{"formula": "orthorhombic BiGaO₄", "sg": "#65", "xc": "HISS", "remark": "without LO-TO splitting", "top optical phonon [cm-1]": 779}
{"formula": "cubic TaGaBa₂O₆", "sg": "#225", "xc": "DFT (r2SCAN)", "remark": "doubtful", "hole mass (harmonic mean over directions) [m_e]": 1.311}
{"formula": "cubic InPd₃", "sg": "#221", "case": "[110] axis strained uniaxially by -1.6%", "xc": "WC", "calculated band gap [eV]": 0.00}
{"formula": "monoclinic Cd₂MgBeTe₄", "sg": "#8", "xc": "DFT (r2SCAN)", "energy of formation [eV/atom]": -0.62}
{"formula": "tetragonal NbVO₅", "sg": "#129", "xc": "PBEsol+U+D3(BJ)-ATM", "remark": "without LO-TO splitting", "top optical phonon [cm-1]": 930}
{"formula": "orthorhombic GaAlAu₄Ba₂Ge₂", "sg": "#21", "xc": "MS-PBEl", "remark": "doubtful: it includes the strain energy of another functional's geometry", "energy of formation [eV/atom]": -0.61}
{"formula": "rhombohedral ScMgS₂", "sg": "#166", "xc": "PET-OMAD-S (machine-learned potential)", "lowest optical phonon at the zone centre (negative if imaginary) [cm⁻¹]": 203.8}
{"formula": "hexagonal BiHgKF₆", "sg": "#174", "xc": "DFT (PBEsol)", "remark": "doubtful", "mean electron mass [m_e]": 2.34}
{"formula": "tetragonal GaPt₂Mg", "sg": "#123", "xc": "MS2", "energy of formation [eV/atom]": -0.77}
{"formula": "orthorhombic Cd₂GaAlZn₄Ba₂", "sg": "#38", "xc": "PET-MAD-S 1.6 (machine-learned potential)", "volume [Å³/atom]": 23.6}
{"formula": "tetragonal CuNi₂Mo", "sg": "#123", "case": "with the lattice vectors of MoPt₂Cu", "xc": "DFT (PBEsol)", "resistivity from phonons at 300 K (in the basal plane) [μΩ cm]": 19.46, "resistivity from phonons at 300 K (along c) [μΩ cm]": 19.18, "electron-phonon coupling constant λ": 0.358, "electrons' mean free path at 300 K [nm]": 5.793}
{"formula": "orthorhombic BiSbS₂F₂", "sg": "#31", "xc": "HSE06+D3(BJ)", "energy of formation [eV/atom]": -1.29}
{"formula": "trigonal Al₃In₃P₂Sb₄", "sg": "#156", "xc": "PET-MAD-S 1.6 (machine-learned potential)", "elastic constant C44 [GPa]": 22.94, "Poisson's ratio (Hill average)": 0.292, "Vickers hardness (empirical estimate) [GPa]": 3.841, "longitudinal speed of sound in a polycrystal [km/s]": 4.309, "transverse speed of sound in a polycrystal [km/s]": 2.337, "elastic Debye temperature [K]": 252.8}
{"formula": "LiNbO3-type MgTiO3", "sg": "R3c", "case": "+2% biaxial strain in the (10-10) plane", "experiment": "unstrained MgTiO3 (R-3): volume = 10.26 Å³/atom (diffraction)", "xc": "optPBE-vdW", "volume [Å³/atom]": 10.8}
{"formula": "BaSrPt", "sg": "I4mm", "xc": "hybrid DFT (HSE06)", "lowest optical phonon at the zone centre (negative if imaginary) [cm⁻¹]": 38.99}
{"formula": "rhombohedral PtCo₃GeSi₃", "sg": "#146", "xc": "DFT (PBEsol)", "lowest optical phonon at the zone centre (negative if imaginary) [cm⁻¹]": 108.5}